Benchmark for D022 Pd3In

### Lattice constant a
| source | value | notes |
|---|---|---|
| PBEsol | 4.085 Å | calculated |
| r²SCAN | 4.124 Å | calculated |
| lab | 4.1 Å | - |

### Lattice constant c
| source | value | notes |
|---|---|---|
| r²SCAN | 7.522 Å | calculated |
| PBEsol | 7.5 Å | calculated |
| lab | 7.476 Å | - |